Calculated properties

crystal	symmetry	system	functional	cell volume per atom [Å³/atom]	measured
Hf1 Nb1 Se4	P2/m	4 GPa	PBE+D3(BJ)	21	-
O3 Pd1 Sr2	Immm	(100) biaxial strain, ε = +1.5%	PBEsol	15	unstrained O3 Pd1 Sr2 (Immm): volume = 15.05 Å³/atom (diffraction)